spinel Cr$_2$ZnS$_4$ by B3LYP -> calculated least direct gap 2.17 eV
triclinic Nb$_2$Tl$_4$S$_{11}$ (space group P$\bar{1}$, #2) by r²SCAN0 -> calculated least direct gap 2.92 eV
monoclinic InKSe$_2$ (space group C2/c, #15), geometry: r2SCAN-rVV10 by HSE06 with spin-orbit coupling -> calculated least direct gap 2.41 eV [measured: InKSe2 (C2/c): band gap = 2.71 eV (film, UV/visible spectroscopy)]
yellow-phase SnCsI$_3$ (space group Pnma, #62) by r²SCAN0 -> calculated least direct gap 3.65 eV